Simulation summary

tetragonal La2Al4Si4ON (P4/mmm) / MACE-MPA-0 (machine-learned potential) (remark: doubtful: it relaxed to a cell whose proportions differ from the given one's by over 8%) / C44 8.99 GPa / polycrystalline Poisson's ratio ν (Hill average) 0.413 / speed of sound (longitudinal, polycrystalline) 5.832 km/s / transverse elastic wave velocity in the polycrystal 2.245 km/s / θD^el 297.7 K
orthorhombic Cu2GeSSe2 (Cmc2_1) / PET-MAD-S 1.6 (machine-learned potential) / volume 20.4 A^3/atom
hexagonal Zr4C2PSe (P-6m2), with the lattice vectors of Ti4C2PSe / MACE-MPA-0 (machine-learned potential) / C44 241.0 GPa / polycrystalline Poisson's ratio ν (Hill average) 0.340 / speed of sound (longitudinal, polycrystalline) 8.703 km/s / transverse elastic wave velocity in the polycrystal 4.284 km/s / θD^el 608.7 K
orthorhombic AgCd2GaS4 (Pmn2_1) / r2SCAN / unit-cell parameter a 8.178 Å / lattice constant b 6.932 Å / c-axis length 6.638 Å / volumetric mass density 4.683 g/cm^3 / mean nearest-neighbour distance 2.381 Å [measured: a = 8.139, b = 6.939, c = 6.601 Å (on the paper's own axes), density = 4.726 g/cm³ (orthorhombic, X-ray density)]
monoclinic BaLaFeSnO6 (Pc) / r2SCAN (remark: not the ground state) / incompressibility 161 GPa
trigonal Ca2PbBr6 (P-31m) / PBEsol+D3(BJ) / C13 16.40 GPa / C33 30.25 GPa / C44 11.02 GPa / polycrystalline Poisson's ratio ν (Hill average) 0.302
rhombohedral CsIH6 (R-3m) / HSE06 / theoretical min. direct gap 2.428 eV / median optical excitation energy 4.709 eV
triclinic ordered In0.25Ga0.75Sb0.25As0.75 (P1), with the lattice vectors of InAl3SbAs3 / r2SCAN / Voigt–Reuss–Hill shear modulus 37.71 GPa / polycrystalline Young's modulus (Hill) 93.82 GPa / polycrystalline Poisson's ratio ν (Hill average) 0.244 / speed of sound (longitudinal, polycrystalline) 4.537 km/s / transverse elastic wave velocity in the polycrystal 2.641 km/s
trigonal KCdCrBr6 (P312) / HSE06 / largest local spin magnetic moment μ_spin 3.057 μ_B
rhombohedral ordered Sn3.5Si0.5Pb3 (R3m) / PBEsol / heat of formation 0.21 eV/atom
Hf5Bi4 (I4/m) / PBEsol / density of states within about 0.2 eV of the Fermi energy 0.997 states/eV per atom / C11 76.40 GPa / C12 67.27 GPa / C13 48.31 GPa / C33 106.0 GPa / C44 38.13 GPa
rhombohedral Ga4In3P5As2 (R3m), -1.5% equibiaxial strain in (0001) / r2SCAN / volume 22.8 A^3/atom
YFeO3 (R-3c) / PBEsol / density of states within about 0.2 eV of the Fermi energy 0.678 states/eV per atom / spin polarization around the Fermi energy -66.79 % / largest local spin magnetic moment μ_spin 2.399 μ_B
double perovskite Sr2FeMoO6 (I4/mmm) / r2SCAN / density of states within about 0.4 eV of the Fermi energy 0.179 states/eV per atom / spin polarization around the Fermi energy -98.33 % / largest local spin magnetic moment μ_spin 3.918 μ_B
Au2ZnIn3 (Pn-3m) / r2SCAN / density of states within about 0.4 eV of the Fermi energy 0.331 states/eV per atom
Mn5Ga2Ge (I-4m2), +2% biaxial strain in the (001) plane / PBEsol+DMFT (remark: not the ground state) / theoretical band-gap energy 0.00 eV